[MACE-MPA-0+D3(BJ) (machine-learned potential)] rhombohedral ordered MgGe0.5Si0.5O3 (space group R3, #146), neutral silicon on the magnesium site (site 2 of 2), 40-atom simulation cell, with respect to the elemental phases: formation energy = 4.34 eV
[PBEsol] monoclinic ordered Hf0.5Ti0.5O2 (space group P21, #4), (001) surface, film 15.2 angstroms in thickness: surface energy σ = 2.84 J/m²
[PBE] monoclinic In2GaN3 (indium gallium nitride) (space group C2/m, #12), neutral indium vacancy defect, 24-atom supercell under +2.25% (10-10) biaxial strain ({211} of the parent cubic lattice), pure-element chemical potentials (remark: doubtful: it includes the strain energy of another functional's geometry): formation energy = 4.20 eV
[PBE] monoclinic SnPbSi4Ge6 (space group Cm, #8), (010) surface, film 18.3 angstroms in thickness (remark: doubtful: it includes the strain energy of another functional's geometry): surface energy σ = 0.96 J/m²
[r2SCAN] orthorhombic TiTaMo2Si8 (titanium tantalum molybdenum silicide) (space group C222, #21): cell parameter a = 8.349 angstrom, lattice constant b = 8.539 angstrom, lattice parameter c = 4.667 angstrom
[PBEsol] Sc3Al (space group Pm-3m), (111) surface, 12.6 Å film: workfunction = 3.81 eV
[PET-OMAD-S (machine-learned potential)] In2GaAlSb3As (space group Cm): K0 = 49 GPa
[RPBE] cubic MgAl2S4 (magnesium aluminum sulfide) (space group Fd-3m, #227): mean atomic volume = 19.8 A^3/atom [experiment: MgAl2S4 (Pnma): volume = 19.10 Å³/atom (diffraction)]
[r2SCAN0] trigonal Cd3Se2Te (space group P3m1, #156), antimony substitutional on selenium (site 1 of 4), doped with 25% antimony (remark: doubtful: a missing or small moment may come from starting with too little spin, or none): calculated E_LUMO − E_HOMO = 0.000 eV, net spin magnetisation per cell = 0.000 Bohr magnetons, highest spin moment of any atom = 0.000 Bohr magnetons
[PBE] monoclinic IrPt3Si4 (iridium platinum silicide) (space group Pm, #6): near-Fermi-level density of states (DOS, window half-width ≈ 0.4 eV) = 0.234 states/eV per atom
[LDA] rhombohedral HfNI (space group R-3m, #166), nanosheet, 1 layer thick: hole effective mass mh* harmonically averaged over directions = 0.420 m_e
[PBE+D3] Al5PAs4 (space group R3m), (11-20) surface, 6.0 Å film (remark: doubtful: it includes the strain energy of another functional's geometry): surface energy σ = 0.99 J/m²
[PBEsol] trigonal CV2 (space group P-3m1, #164), +2.25% biaxial strain in the (0001) plane: near-Fermi-level density of states (DOS, window half-width ≈ 0.4 eV) = 0.675 states/eV per atom
[r2SCAN] monoclinic Ag2Ta8O21 (silver tantalum oxide) (space group C2/m, #12): cell parameter a = 10.71 angstrom, lattice constant b = 6.478 angstrom, lattice parameter c = 10.29 angstrom
[PBEsol] Co, film with its surfaces parallel to the (111) planes, film thickness ~8 Å: magnetic moment = 1.64 μB per atom
[r2SCAN] 4H-SiC, neutral carbon on the silicon site (site 2 of 2), -0.75% biaxial (0001) strain, 32-atom supercell, C-rich conditions (remark: doubtful: it includes the strain energy of another functional's geometry): formation energy = 3.52 eV
[PBE] rutile GeO2 (space group P42/mnm): cell parameter a = 4.487 angstrom, lattice parameter c = 2.905 angstrom, crystal density = 5.940 g/cm3, mean nearest-neighbour distance = 1.899 angstrom, minimum atomic pair distance r_min = 1.899 angstrom [experiment: a = 4.395, c = 2.859 Å (rutile), density = 6.239 g/cm³ (α, tetragonal, 293 K)]
[EAM (force field)] orthorhombic W2Re intermetallic (space group Fmmm, #69): mean atomic volume = 14.9 A^3/atom
[LDA] MnP-type NiGe, (010) surface, film 3.5 angstroms in thickness: near-Fermi-level density of states (DOS, window half-width ≈ 0.4 eV) = 0.636 states/eV per atom
[MACE-MPA-0 (machine-learned potential)] tetragonal Li2MnCoAs2 (lithium manganese cobalt arsenide) (space group P-4m2, #115): mean atomic volume = 15.0 A^3/atom
[PET-OMat-S (machine-learned potential)] monoclinic ordered PbS0.8Te0.2 (space group C2/m, #12), (110) surface, film 8.2 angstroms in thickness: surface energy σ = 0.29 J/m²
[PBEsol] orthorhombic Ta5Ge3 (tantalum germanide) (space group Fmmm, #69), indium substitutional on germanium (9-fold site), 1/12 substitution (remark: doubtful: it includes the strain energy of another functional's geometry): substitution energy E_sub = 2.25 eV
[rev-vdW-DF2] trigonal ordered Ge0.5SiSn0.5C (space group P3m1, #156), neutral germanium vacancy defect (site 2 of 2), 48-atom simulation cell, with respect to the elemental phases (remark: doubtful: it includes the strain energy of another functional's geometry): formation energy = -1.68 eV
[SevenNet-l3i5+D3(BJ) (machine-learned potential)] Hg3Bi2S2Cl8 (space group C2/m): mean atomic volume = 26.7 A^3/atom [experiment: volume = 26.40 Å³/atom (293 K, diffraction)]